First-principles data

r2SCAN+rVV10 gives zirconium disulphide (ZrS₂) (space group I4/m, No. 87) an average electron effective mass of 0.94 m_0.

r2SCAN predicts that Hf₈Zn₂C₃N₃ (space group P3̄m1, No. 164) has an unscreened Drude plasma energy of 3.27 eV, a lowest of the three principal unscreened plasma energies of 1.17 eV, a lowest plasmon energy of 17.63 eV, a plasmonic figure of merit −ε′/ε″ at 633 nm of 0.17, a percentage of solar radiation absorbed by an opaque slab of 44 % and a visible transmittance T_vis at a film thickness of 10 nm of 31 %.

r2SCAN gives Pt₆CuAl₅ (space group Immm, No. 71) a product of resistivity and electron mean free path along the least favourable axis of 18.0 ×10⁻¹⁶ Ω m².

r2SCAN gives Na₂Cl₃F₆ (space group C2/c, No. 15) a Cl 3p PDOS per atom integrated over occupied states of 4.4, a Cl 3p-band center vs. VBM (occupied states) of -2.59 eV, a F 2p PDOS per atom integrated over occupied states of 5.4 and a F 2p-band center vs. VBM (occupied states) of -3.35 eV.

HSE06 gives C₁₇H₁₂Mn₂O₅ (space group Pmn2₁, No. 31) a calculated energy gap of 3.21 eV.

r2SCAN gives Ni2In-type europium dihydride a modulus of rigidity of 31.5 GPa, an E-modulus of 78.1 GPa, a Poisson coefficient of 0.24, a ρ_calc of 6.78 g/cc, a bulk modulus of 48.0 GPa and a universal anisotropic index of 0.28. In the lab, EuH2 (Pnma) shows a bulk modulus of 39.9 GPa (powder, compression in helium).

r2SCAN+rVV10 predicts that C₁₆H₁₄AuI₃N₂S₄ (space group P2₁/m, No. 11) has an average Bader volume of N of 10.6 Å3, an average Bader volume of H of 6.4 Å3, an average Bader volume of Au of 28.0 Å3, an average Bader volume of C of 10.0 Å3, an average Bader volume of S of 25.4 Å3 and an average Bader volume of I of 47.6 Å3.

r2SCAN+U predicts that AgCo(SeO₄)₂ (space group C2/m, No. 12) has a formation energy of -0.79 eV per atom.

r2SCAN gives Ca2SiO4 (space group C2/c) an electron effective mass along b of 0.44 m_0, a me* (15° from c*) of 0.49 m_0 and an effective electron mass at 15° to the a direction of 0.56 m_0.

r2SCAN+rVV10 predicts that C₁₁H₁₀BF₂IN₂ (space group P1̄, No. 2) has an energy above the convex hull of 215 meV atom⁻¹, an energy of cohesion of 5.06 eV per atom, a ρ_calc of 2.06 g/cc and a DFT+SOC formation energy of -0.349 eV per atom.

r2SCAN gives Ti₄FeRu (space group Amm2, No. 38) a 3d-projected local density of states at the Fermi level per eV per titanium atom of 0.78, a 3d-projected local density of states at the Fermi level per eV per iron atom of 0.37 and a 4d-projected local density of states at the Fermi level per eV per ruthenium atom of 0.18.

r2SCAN+rVV10 predicts that GaCrTe₃ (space group P2₁/m, No. 11) has a magnetization M of 0.00 μB per atom.

r2SCAN predicts that MgPdSi (space group P2₁/c, No. 14) has a volume of 16.4 Å^3/atom.

r2SCAN predicts that Hf2CoB2 (space group P4/mbm) has a magnitude of the Co quadrupole coupling constant of 23.9 MHz, a frequency of the uppermost Co NQR line of 5.11 MHz, a Vzz(B) of 0.41 ×10²¹ V/m², an EFG asymmetry parameter η at the B site of 0.43, a magnitude of the B quadrupole coupling constant of 0.402 MHz and a frequency of the uppermost B NQR line of 0.207 MHz.

HSE06 gives PdPt₂Se₆ (space group P3̄1m, No. 162) a calculated energy gap of 0.00 eV.

r2SCAN predicts that YNi₄Au₈ (space group I4/mmm, No. 139) has a magnetization M of 0.00 μB per atom.

r2SCAN+rVV10 predicts that CuRhF₅ (space group C2/c, No. 15) has a modulus of rigidity of 17.5 GPa, an E-modulus of 45.2 GPa, a Poisson coefficient of 0.29, a ρ_calc of 4.99 g/cc, a bulk modulus of 23.7 GPa and a universal anisotropic index of 5.3.

r2SCAN+U+rVV10 predicts that Cu₂MoBr₆ (space group C2/m, No. 12) has a magnetization M of 0.11 μB per atom.

r2SCAN+rVV10 gives C13H8BrN3O (space group P-1) a volume of 10.7 Å^3/atom.

r2SCAN+rVV10 gives Y₈Si₃PTe₄ (space group R3̄m, No. 166) a N(EF) of 0.18 per eV per atom.

r2SCAN gives HgZr₄(PO₄)₆ (space group R3̄, No. 148) a shortest P–O distance of 1.52 Å, a shortest Zr–O distance of 2.02 Å and a shortest Hg–O distance of 2.44 Å.

r2SCAN gives BaMg₁₀Al₂ (space group Fmmm, No. 69) a N(EF) of 0.40 per eV per atom.

r2SCAN predicts that Pa₄VO₁₀ (space group R3̄m, No. 166) has a magnitude of the spin contribution to the vanadium magnetic moment in the presence of SOC of 1.72 Bohr magnetons and a net spin magnetic moment including spin–orbit interaction of 0.66 μB per formula unit.

r2SCAN+rVV10 shifted to the HSE06 gap gives Ag₂ZrTe₃ (space group C2/m, No. 12) a calculated absorption onset relative to the band gap of 0.22 eV, a direct absorption onset at α = 10 μm⁻¹ of 1.50 eV, a direct optical absorption coefficient α at λ = 589 nm of 24 per μm and a theoretical maximum power conversion efficiency of a 0.5 μm thick solar cell from direct absorption of 24.1 %.

r2SCAN gives Mg₄N₂S (space group Cmcm, No. 63) a N 2p PDOS per atom integrated over occupied states of 5.0, a N 2p-band center vs. VBM (occupied states) of -1.60 eV, a S 3p PDOS per atom integrated over occupied states of 5.4 and a S 3p-band center vs. VBM (occupied states) of -3.38 eV.

r2SCAN+rVV10 gives La4GeP2 (space group Cmcm) a shortest La–P distance of 2.88 Å and a shortest La–Ge distance of 3.05 Å.

r2SCAN predicts that Cu₅ZnGa₂ (space group I4/mmm, No. 139) has a R at λ = 450 nm of 60 %, a R at λ = 550 nm of 73 %, a R at λ = 633 nm of 73 % and a R at λ = 650 nm of 73 %.

r2SCAN+rVV10 predicts that C₇H₆AgF₃N₄O₃S (space group P2₁, No. 4) has an energy separation ΔE to the next valence band of 0.00 eV.

r2SCAN + SOC gives Ba2GeS4 (space group Pnma) a r²SCAN bandgap including SOC of 2.75 eV.

r2SCAN+rVV10 gives CdSb₂H₄F₁₆ (space group P1̄, No. 2) an effective electron mass at 5° to the a* axis of 0.73 m_0, an electron effective mass me* at 5° to [011] of 0.76 m_0 and an electron effective mass me* at 23° to [011̄] of 0.85 m_0.

r2SCAN predicts that Zr₂TiInC (space group P4/mmm, No. 123) has a Zr 4d PDOS per atom integrated over occupied states of 3.0, a mean energy of the filled zirconium 4d states measured from the Fermi level of -2.38 eV, a Ti 3d PDOS per atom integrated over occupied states of 2.8, a mean energy of the filled titanium 3d states measured from the Fermi level of -1.85 eV, an In 5s PDOS per atom integrated over occupied states of 1.1 and a mean energy of the filled indium 5s states measured from the Fermi level of -6.43 eV.

r2SCAN gives YAg₃Zn (space group P2₁/m, No. 11) a volume of 19.4 Å^3/atom.